Formula & Symmetry & System & Method & Remark & Result & experiment \\
\hline
InSb & Cmcm, orthorhombic & (010) plane strained biaxially by +2.4% & DFT (r2SCAN) & - & lattice parameter along the a axis 6.221 angstrom; b-axis lattice constant 6.075 angstrom; lattice parameter c 18.86 angstrom; density 6.614 g/cm^3; average nearest-neighbor distance 2.967 angstrom; minimum first-shell distance around Sb 2.864 angstrom & unstrained InSb (zincblende, F-43m): density = 5780 kg/m³ (298 K) \\
MgInGa$_{4}$S$_{8}$ & F-43m, cubic & uniaxial strain ε = -3% along [111] & CHGNet 0.3.0 (machine-learned potential) & - & strain energy per atom 2.890 meV atom⁻¹; σ$_{uniaxial}$ (tensile > 0) -1.405 GPa & - \\
Zr3InB & Pm-3m & - & optPBE-vdW & - & electronic DOS in a window of about ±0.2 eV centered on the Fermi energy 0.613 states/eV per atom; arithmetic mean of the Voigt and Reuss shear moduli 75.35 GPa; isotropic Young's modulus in the Voigt–Reuss–Hill (VRH) scheme 184.9 GPa; elastic stiffness coefficient c$_{11}$ 246.5 GPa; elastic stiffness coefficient c$_{12}$ 46.37 GPa; elastic stiffness coefficient c$_{44}$ 62.24 GPa & - \\
K$_{3}$TaSeTe$_{3}$ & R3m, rhombohedral & - & DFT-LDA & - & calculated E$_{gap}$ 1.15 eV & - \\
GaAl3N4 & C2/m & - & hybrid DFT (HSE06) & - & calculated E$_{gap}$ 4.62 eV & Al0.75Ga0.25N (alloy, wurtzite, P63mc): band gap = 5.25 eV (film, 300 K, deep-UV photoluminescence) \\
MgBe$_{2}$ZnS$_{4}$ & P-42m, tetragonal & (001) plane strained biaxially by +1% & SevenNet-0 (machine-learned potential) & - & volume 18.1 A^3/atom & - \\
Ga$_{4}$SnSb$_{2}$S & I-42m, tetragonal & lattice fixed to that of Ga$_{4}$SnSb$_{2}$Se & hybrid DFT (HSE06) & - & calculated minimum direct energy gap 0.455 eV & - \\
HfZrLi$_{2}$ & P4mm, tetragonal & - & hybrid DFT (HSE06) & - & E$_{form}$ 0.09 eV per atom & - \\
ScAt3 & Cmcm & - & PET-MAD-S 1.6+D3(BJ) (machine-learned potential) & doubtful: it relaxed to a cell whose proportions differ from the given one's by over 8% & arithmetic mean of the Voigt and Reuss shear moduli 11.72 GPa; isotropic Young's modulus in the Voigt–Reuss–Hill (VRH) scheme 29.86 GPa; Voigt-Reuss-Hill Poisson ratio ν$_{VRH}$ 0.274 & - \\
Cs2VI3F & Immm & +2% uniaxial strain along [010] & PET-OMat-S (machine-learned potential) & without LO-TO splitting & highest Γ-point phonon frequency 284 cm^-1 & - \\
TiMo$_{2}$Cr & P4/mmm, tetragonal & - & DFT (r2SCAN) & - & volume 14.6 A^3/atom & - \\
In$_{5}$P$_{4}$Sb & Cm, monoclinic & +3% uniaxial deformation along [100], cell otherwise fixed & DFT (r2SCAN) & - & wavenumber of the lowest-lying optical phonon at the Brillouin zone centre (negative if imaginary) 45.62 cm^-1 & - \\
B$_{2}$BrI$_{5}$ & Pm, monoclinic & at p = 8 GPa & rVV10 & - & wavenumber of the lowest-lying optical phonon at the Brillouin zone centre (negative if imaginary) 54.44 cm^-1 & - \\
Mg$_{5}$ZnO$_{6}$ & P-6m2, hexagonal & at p = 8 GPa & PET-OMat-S (machine-learned potential) & - & volume 10.8 A^3/atom & - \\
Lu$_{2}$SbTe & P4/mmm, tetragonal & - & DFT (PBEsol) & - & elastic stiffness coefficient c$_{13}$ 14.73 GPa; elastic stiffness coefficient c$_{33}$ 189.0 GPa; elastic stiffness coefficient c$_{44}$ 22.34 GPa; Voigt-Reuss-Hill Poisson ratio ν$_{VRH}$ 0.267; longitudinal wave velocity of the polycrystalline aggregate 3.651 km/s; transverse sound velocity v$_{t}$ of the polycrystalline aggregate 2.058 km/s & - \\
CdI2-type SiS$_{2}$ & - & uniaxial strain ε = -1% along [11-20] & optB88-vdW & without LO-TO splitting & highest Γ-point phonon frequency 555 cm^-1 & unstrained SiS2 (bulk chain structure of edge-sharing tetrahedra, Ibam): highest zone-centre phonon = 630 cm⁻¹ (Raman) \\